Computed values

formula  space group  system  method  remark  result  experiment
Mg3Zn3S2Te3Se  Cm  +1% uniaxial strain along [010]  GAM  -  volume 28.2 Å³ per atom  -
rhombohedral ZrAg2TeO6  #146  -  r²SCAN  without LO-TO splitting  highest zone-center phonon 662 cm⁻¹  -
cubic Co4TiSc  #216  -  PET-OMat-S (machine-learned potential)  -  shear modulus (Hill average) 63.79 GPa; Young's modulus (Hill average) 163.3 GPa; elastic constant C11 192.4 GPa; elastic constant C12 89.10 GPa; elastic constant C44 73.46 GPa; Poisson's ratio (Hill average) 0.280  -
cubic PtMgAs  #216  -  AM05  -  density of states within about 0.2 eV of the Fermi level 0.425 states/eV per atom; mean Fermi velocity 7.134 10⁵ m/s; Drude plasma energy (mean over directions) 5.880 eV; resistivity times mean free path, ρλ (mean over directions) 11.10 10⁻¹⁶ Ω m²  -
monoclinic In2SrI4  #12  -2.4% (010) biaxial strain, out-of-plane dimension fixed  r2SCAN+rVV10  -  lowest optical phonon at the zone centre (negative if imaginary) 27.66 cm⁻¹  -
HfZrSe2Te2  P3m1  -  r2SCAN+rVV10  -  density of states within about 0.2 eV of the Fermi level 0.104 states/eV per atom  -
triclinic PbSn3Ge4Si4  #1  -  PBEsol  -  bulk modulus 61 GPa  -
hexagonal GaHf2N  #194  ε_[1-100] = +1.5%, uniaxial  HSE06  -  calculated band gap 0.00 eV  -
rhombohedral Ga2CuLa  #166  -  LDA  doubtful: it includes the strain energy of another functional's geometry  formation energy -0.48 eV per atom  -
trigonal AlPGeS  #156  -  r2SCAN+D3(BJ)  -  lattice constant a 3.605 Å; lattice constant c 7.774 Å; density 3.087 g/cm³; mean distance to the nearest neighbour 2.321 Å; mean distance from Al to its 4 nearest neighbours 2.341 Å  -
orthorhombic NbTaK2O6  #44  +2% (010) biaxial strain, out-of-plane dimension fixed  r²SCAN  -  calculated band gap 2.76 eV  unstrained KTa0.5Nb0.5O3 (alloy): band gap = 3.6 eV
trigonal Rb4Se3S  #156  -  PBE0  -  elastic constant C33 14.61 GPa; elastic constant C44 8.29 GPa; Poisson's ratio (Hill average) 0.255; longitudinal speed of sound in a polycrystal 2.666 km/s; transverse speed of sound in a polycrystal 1.528 km/s; elastic Debye temperature 150.1 K  -
K2AgIrCl6  P-3m1  +1% uniaxial strain along [1-100]  HSE06  -  lowest optical phonon at the zone centre (negative if imaginary) -38.60 cm⁻¹  -
orthorhombic MoNbTi2N2  #44  -  HSE06  -  calculated band gap 0.00 eV  -
AuAg4In3  P-6m2  -  MS-B86bl  doubtful: it includes the strain energy of another functional's geometry  formation energy 0.04 eV per atom  -
Mg3BN3  P4/mmm  -  r²SCAN  -  volume 10.7 Å³ per atom  Mg3BN3 (P63/mmc): volume = 12.46 Å³/atom (diffraction)